{"compound": "TaWS4", "system": "isolated sheet, uniaxially strained in-plane by +1.5%, normal to a shortest lattice vector", "method": "PBEsol", "a [Å]": 3.220, "b lattice parameter [Å]": 5.699, "average nearest-neighbor distance [Å]": 2.420, "out-of-plane distance between the outermost atoms [Å]": 3.115, "min. W–1NN distance [Å]": 2.413, "longest W bond length in the first coordination shell [Å]": 2.420}
{"compound": "HfVN2", "space_group": "Imm2, no. 44", "system": "using the NbVN2 cell parameters", "method": "PBEsol", "magnetic moment per atom [Bohr magnetons per atom]": 0.12}
{"compound": "nickel(II) sulfide", "space_group": "P42/mmc, no. 131", "system": "using the PtS cell parameters", "method": "PBEsol", "B0 [GPa]": 45, "experiment": "unstrained NiS (NiAs type, P63/mmc): bulk modulus 156 GPa (diamond-anvil powder XRD)"}
{"compound": "SrZrCo4As4", "space_group": "C2/m, no. 12", "system": "ferromagnetic order", "method": "PBE", "D(E) averaged from about 0.2 eV below to about 0.2 eV above EF [states/eV per atom]": 0.526, "spin polarization near EF [%]": -5.48, "maximum local spin moment [Bohr magnetons]": 0.685}
{"compound": "CdI2-type hafnium disulfide", "system": "+2% biaxial strain parallel to (0001), zero out-of-plane strain", "method": "GW (G₀W₀@PBE)", "calculated energy gap [eV]": 2.06, "experiment": "unstrained HfS2 (1T layered, P-3m1): band gap 2.0 eV"}
{"compound": "Ti2S3Se", "space_group": "P3m1, no. 156", "method": "rev-vdW-DF2", "remark": "doubtful", "D(E) averaged from about 0.2 eV below to about 0.2 eV above EF [states/eV per atom]": 0.265}
{"compound": "InGaS3", "space_group": "R-3", "method": "MACE-MPA-0 (machine-learned potential)", "B0 [GPa]": 79}
{"compound": "beta′-TaRu", "system": "(001)-plane biaxial strain: +1%", "method": "PBE", "perpendicular strain ε⊥ along the (001) normal [%]": -1.115}
{"compound": "Pt4Bi7Sb", "space_group": "R3, no. 146", "system": "under +1.8% shear between [1-100] and [11-20]", "method": "PBE", "average nearest-neighbor distance [Å]": 2.780, "min. Pt–1NN distance [Å]": 2.714, "longest Pt bond length in the first coordination shell [Å]": 2.885}
{"compound": "NbMo", "space_group": "Cmmm, no. 65", "system": "(100)-plane biaxial strain: +3%", "method": "r²SCAN", "remark": "without LO-TO splitting", "highest phonon wavenumber at q = 0 (without LO–TO splitting) [cm-1]": 221}
{"compound": "TaNbP2", "space_group": "Imm2, no. 44", "system": "(001)-plane biaxial strain: +1.6%", "method": "PBEsol", "volume [Å³ per atom]": 15.8}
{"compound": "In3AlP2As2", "space_group": "Pmm2, no. 25", "system": "ordered Pm structure", "method": "PET-OMat-S (machine-learned potential)", "volume [Å³ per atom]": 26.3}
{"compound": "KTi2CP", "space_group": "P4mm", "system": "-0.75% biaxial strain in the (110) plane", "method": "PBEsol", "remark": "doubtful", "D(E) averaged from about 0.2 eV below to about 0.2 eV above EF [states/eV per atom]": 0.316}
{"compound": "AlTaO4", "space_group": "Pbcn", "system": "-0.5% biaxial strain in the (001) plane", "method": "PBEsol", "strain energy Es [meV per atom]": 0.778, "mean in-plane normal stress in the tension-positive convention [GPa]": -2.191}
{"compound": "Sb4Se3Te3", "system": "isolated sheet, +4.5% in-plane biaxial strain", "method": "r²SCAN", "remark": "doubtful", "directionally averaged hole effective mass (harmonic mean) [mₑ]": 1.101}
{"compound": "InAl2As3", "space_group": "C222, no. 21", "system": "uniaxially strained by +1.6% along [010]", "method": "PBEsol", "longest Al bond length in the first coordination shell [Å]": 2.487, "average Poisson strain [%]": -0.540}
{"compound": "RePtS2Te2", "space_group": "Imm2, no. 44", "system": "(100)-plane biaxial strain: -2%", "method": "PBEsol", "volume [Å³ per atom]": 22.3}
{"compound": "Nb8C3N5", "space_group": "Amm2, no. 38", "system": "uniaxially strained by +1.5% along [010]", "method": "MACE-MPA-0 (machine-learned potential)", "strain energy Es [meV per atom]": 3.856, "uniaxial stress σ (positive in tension) [GPa]": 7.392}
{"compound": "rhombohedral bismuth", "method": "r²SCAN", "remark": "doubtful", "D(E) averaged from about 0.4 eV below to about 0.4 eV above EF [states/eV per atom]": 0.133}
{"compound": "PbHgSSe", "space_group": "Pmm2, no. 25", "method": "PBE", "calculated density [g cm⁻³]": 7.626, "average nearest-neighbor distance [Å]": 2.742, "a [Å]": 4.414, "b lattice parameter [Å]": 5.801, "unit-cell edge length c [Å]": 4.412, "average Hg-site bond length (2 nearest neighbors) [Å]": 2.533}
{"compound": "ZrW3C4", "space_group": "R-3m, no. 166", "method": "PBEsol", "calculated density [g cm⁻³]": 13.34, "average nearest-neighbor distance [Å]": 2.185, "a [Å]": 3.122, "unit-cell edge length c [Å]": 30.56, "average W-site bond length (6 nearest neighbors) [Å]": 2.179}
{"compound": "In2GaAlO6", "space_group": "R3, no. 146", "method": "HSE06@PBE", "calculated energy gap [eV]": 3.76}
{"compound": "W4Se7Te", "space_group": "Cm", "method": "LDA", "remark": "doubtful: the k-points may have missed a band edge, or a crossing of bands", "electron band mass [mₑ]": 0.44}
{"compound": "zinc metasilicate", "space_group": "Ibam, no. 72", "system": "(100)-plane biaxial strain: +1%", "method": "PBE0@PBE", "calculated energy gap [eV]": 6.18}